First-principles data

IrTe6I3 (No. 167); r2SCAN+D4; density: 6.35 g/cm³; energy above competing phases: -21 meV/atom
Cs5Te3 (I4/m); DFT-HSE06; calculated least direct gap: 1.23 eV
LuAuSn (No. 186); DFT-r2SCAN; magnetic moment: 0.0 μB per atom
K2BaAg2(CN)4 (No. 119); DFT-r2SCAN; formation energy: 0.0 eV per atom
Li2SiTeO6 (No. 146); DFT-HSE06; calculated band gap: 5.6 eV
BaPtO3 (No. 194); DFT-HSE06; volume: 15 Å³ per atom
ZrVF6 (Fm-3m); DFT-HSE06; volume: 17 Å³ per atom; vs measured: volume 16.74 Å³/atom (diffraction)
antiperovskite Rb3AuO (No. 221); DFT-r2SCAN; shear modulus: 10.4 GPa; Young's modulus: 26 GPa
YOsIrB2 (No. 43); DFT-r2SCAN; volume: 15 Å³ per atom
Co2MnS4 (Fd-3m); DFT-r2SCAN; volume: 16 Å³ per atom
NbNiB2 (No. 62); DFT-r2SCAN; shear modulus: 187.9 GPa; Young's modulus: 462 GPa
CrVO4-type GaPO4; r2SCAN0; formation energy: -2.4 eV per atom; vs measured: GaPO4 (trigonal, P3121): formation enthalpy -1413 kJ/mol